Simulation summary

Crystal & Space group & Case & Functional & Volume per atom [A^3/atom] & expt. \\
\hline
2H-ScCuO$_{2}$ & - & external pressure of 7.5 GPa & DFT-PBEsol & 12.0 & ScCuO2 (P63/mmc) at ambient pressure: volume 12.78 Å³/atom (200 K, diffraction) \\
Y-Pd-Ga compound YPd$_{5}$Ga & P4/mmm, tetragonal & - & r²SCAN+rVV10 & 16.6 & - \\